Compound	Space group	System	Theory	Remark	Result	experimental value
Pt2GeSi	Pmc21	-	PBEsol	-	electronic DOS in a window of about ±0.2 eV centered on the Fermi energy 0.247 states/eV per atom	-
TiZr2NbSi4	Pmmm	-	PBE	-	volume per atom 16.7 Å³/atom	-
MgZn4S5	R3m	-	PBE+D3	-	calculated lowest direct band-gap energy E_dir 2.235 eV	-
LiC	Immm	+3% equibiaxial strain in (001)	PBEsol	-	volume per atom 12.1 Å³/atom	unstrained LiC (Immm): volume 11.99 Å³/atom (diffraction)
zirconium disulphide (ZrS2)	P21/c	+1.2% equibiaxial strain in (001)	PBEsol	-	harmonic average of the effective mass of holes over crystal directions 0.444 mₑ; E_strain 2.397 meV per atom; mean in-plane normal stress in the tension-positive convention 1.661 GPa	-
Hf2ZrTiO8	Pmm2	under 1.5 GPa pressure	PBEsol	-	a-axis length 3.514 Å; b-axis lattice constant 7.047 Å; length of lattice vector c 5.141 Å; volumetric mass density 8.140 g/cm3; mean distance to the closest neighbouring atom 1.997 Å; d_min(O–first shell) 1.925 Å	-
KLaTi2O6	Fm-3m	-	PBE	doubtful: the cells may differ in a second way, such as a distortion that only some of them made, so their differences needn't come from the stated change	total-energy difference E − E(ordered Amm2) 56.20 meV per atom	-
ErNi4Au	F-43m	-	MACE-MPA-0 (machine-learned potential)	-	formation energy from the elements -0.40 eV per atom	-
Ru4GeSi	P-6m2	-	PET-OMat-S (machine-learned potential)	without LO-TO splitting	highest phonon wavenumber at q = 0 (without LO–TO splitting) 304 cm^-1	-
SnGeO4	Cmmm	-	PBE	-	a-axis length 6.527 Å; b-axis lattice constant 6.645 Å; length of lattice vector c 3.087 Å; volumetric mass density 6.334 g/cm3; mean distance to the closest neighbouring atom 1.952 Å; d_min(Sn–first shell) 2.053 Å	-
TaTiSiGe	Pm	-	PBE	-	electronic DOS in a window of about ±0.2 eV centered on the Fermi energy 0.537 states/eV per atom	-
Ti2TaNbRu4	P4/mmm	-2% uniaxial deformation along [110]	r²SCAN	-	electronic DOS in a window of about ±0.2 eV centered on the Fermi energy 0.769 states/eV per atom; E_strain 5.167 meV per atom; tension-positive uniaxial stress -5.475 GPa	-
ZrCrN2	P-3m1	-	MACE-MPA-0 (machine-learned potential)	not the ground state	lowest q = 0 optical phonon frequency ν_opt (minus sign if imaginary) 114.8 cm^-1	-
infinite-layer SrFeO2	P4/mmm	spins alternating (100) planes	optB88-vdW	-	magnetic moment 0.00 μB/atom	-
RuNiAl4	R-3m	+1% equibiaxial strain in (10-10)	PET-OMat-S (machine-learned potential)	-	E_strain 1.620 meV per atom; mean in-plane normal stress in the tension-positive convention 1.567 GPa	-
Zr3Si3N8	R3	-	BLYP	-	electron band mass 1.00 mₑ	-